RbMg4As3 in #123 by PET-OMat-S (machine-learned potential) -> bulk modulus K 25 GPa
3R-AgGaO2 by DFT-r2SCAN -> bulk modulus K 160 GPa [expt.: bulk modulus = 172 GPa (delafossite, powder, high-pressure X-ray diffraction)]